Simulation summary

1. CdZn<sub>2</sub>S<sub>2</sub>Se(100) surface in Imm2, 7.9 Å slab: HSE06@PBE calculated energy gap 2.90 eV
2. NbMoAs4 in C2/m: PET-OMat-S (machine-learned potential) formation energy from the elements -0.17 eV per atom
3. PtTe<sub>2</sub>(11-20) surface in P-3m1, 10.1 Å slab: DFT (PBE) work function Φ 4.38 eV; vs lab value: PtTe2 (1T, P-3m1): work function 4.65 eV (single crystal, (001) face, ultraviolet photoelectron spectroscopy)
4. CdSnAs<sub>2</sub>(11-20) surface in R-3m, 6.0 Å slab: rSCAN work function Φ 4.31 eV
5. BaSrTe2O6 in Pm: WC formation energy from the elements -1.99 eV per atom
6. GaN(10-10) surface, 5.5 Å slab: PBE0@PBE calculated energy gap 3.85 eV; vs lab value: bulk GaN (2H, P63mc): band gap 3.39 eV (direct)
7. rock salt ZrN in Fm-3m, neutral missing Zr atom (v<sub>Zr</sub>), 54-site supercell: DFT-LDA density of states N(E) averaged over approximately E<sub>F</sub> ± 0.4 eV 0.279 states/eV per atom
8. Ca3Ag3Sb2As in P-62m: PET-OMAD-S+D3(BJ) (machine-learned potential) Voigt–Reuss–Hill shear modulus 38.17 GPa, Young's modulus (Voigt–Reuss–Hill average) 96.21 GPa, elastic tensor component C<sub>11</sub> 113.2 GPa, elastic tensor component C<sub>12</sub> 43.23 GPa, elastic tensor component C<sub>13</sub> 45.65 GPa, elastic tensor component C<sub>33</sub> 106.6 GPa
9. Ga<sub>4</sub>SbP<sub>3</sub> in P-43m, Ge substituting for P (Ge<sub>P</sub>), 1 in every 12 substituted: DFT-LDA calculated E<sub>LUMO</sub> − E<sub>HOMO</sub> 0.000 eV
10. Ga<sub>4</sub>AlP<sub>5</sub> in Imm2: SCAN (remark: doubtful: it includes the strain energy of another functional's geometry) formation energy from the elements -0.51 eV per atom
11. Ag<sub>8</sub>S<sub>3</sub>O in F-43m: PBE+D3(BJ) (remark: doubtful: it includes the strain energy of another functional's geometry) excess enthalpy over a mechanical mixture of Pn-3m Ag<sub>2</sub>O and Pn-3m Ag<sub>2</sub>S 25.53 meV per atom
12. B1 ZnO: PBEsol+U V/N 9.7 Å^3/atom; vs lab value: ZnO (P63mc): volume 11.90 Å³/atom (293 K, diffraction)
13. bcc In(111) surface, 5.5 Å slab: DFT (PBE) surface energy γ 0.32 J/m2; vs lab value: In (I4/mmm): mean surface energy 0.6 J/m²
14. Cd<sub>5</sub>S<sub>3</sub>SeTe in R3m: DFT (PBEsol) V/N 27.1 Å^3/atom
15. Cd<sub>3</sub>Zn<sub>3</sub>TeS<sub>2</sub>Se<sub>3</sub> in P31m: DFT (PBE) lattice parameter a 7.260 angstrom, cell length c 6.906 angstrom
16. TeSe<sub>5</sub> in C2: DFT (PBEsol) min. optical phonon freq. at Γ (imag. as negative) 60.46 cm^-1
17. MgMnSeTe in Pm, Bi substituting for Mn, 1 in 8: RPBE (remark: doubtful: it includes the strain energy of another functional's geometry) substitution energy 1.36 eV
18. P2S3 in P-1, sheet, 1 layer: PBE0@PBE calculated energy gap 3.95 eV
19. LiF(001) surface, 5.9 Å slab: MS2 (remark: doubtful: it includes the strain energy of another functional's geometry) surface energy γ 0.33 J/m2; vs lab value: LiF (Fm-3m): surface energy 0.34 J/m² (experimental)
20. HfZr<sub>3</sub>Nb<sub>2</sub>N<sub>6</sub> in P-6m2, Sn substituting for Zr (Sn<sub>Zr</sub>) (site 1 of 2), dopant: Sn, 8.33%: DFT (PBEsol) density of states N(E) averaged over approximately E<sub>F</sub> ± 0.4 eV 0.334 states/eV per atom
21. rock salt PbTe(110) surface, 9.3 Å slab: DFT (PBE) surface energy γ 0.22 J/m2
22. MgZnO2 in R-3m, (10-10) surface, 5.2 Å film: DFT-LDA ionization energy 4.29 eV
23. Ruddlesden-Popper Ba<sub>2</sub>PbO<sub>4</sub>(001) surface in I4/mmm, 20.1 Å slab: HSE06@PBE calculated energy gap 2.33 eV; vs lab value: bulk Ba2PbO4 (I4/mmm): band gap 1.45 eV (powder, diffuse reflectance)
24. TaW(100) surface in Cmmm, 9.7 Å slab: PW91 density of states N(E) averaged over approximately E<sub>F</sub> ± 0.2 eV 1.244 states/eV per atom